DFT results

Within HSE06@PBE, BiSbSe3 in Cc (+1% biaxial strain in the (100) plane) is found to have a calculated band gap of 1.19 eV.
Within r²SCAN, ordered W₀.₃₇₅Mo₀.₆₂₅N in No. 8 (+2% (001) biaxial strain) is found to have a calculated band gap of 0.00 eV.
the nickel gold aluminum antimonide Ni₂AuAlSb₂ in No. 160 ((0001) plane strained biaxially by -3.6%, remaining dimensions unchanged) was studied in r2SCAN+rVV10, where its calculated band gap equals 0.00 eV.
rock-salt PbTe ((001) plane strained biaxially by +2%, remaining dimensions unchanged) was studied in PBE0, where its calculated band gap equals 1.78 eV. As measured, unstrained PbTe (rock salt, Fm-3m) has a band gap of 0.32 eV (300 K).
Within TASK, antifluorite Na₂O (+0.8% (110) biaxial strain) is found to have a calculated band gap of 4.27 eV.
Ga3NAs2 in P3m1 was studied in DFT-LDA, where its calculated band gap equals 0.00 eV.
the Mn-Nb-Ga compound MnNbGa₂ in No. 4 (cell parameters taken from MnNbSi₂) was studied in r²SCAN, where its calculated band gap equals 0.00 eV.
Within GW (G₀W₀@LDA), the indium sulfide InS in No. 12 is found to have a calculated band gap of 1.35 eV. Experimentally, InS (orthorhombic, Pnnm) has a band gap of 2.11 eV (single crystal, 10 K, optical absorption).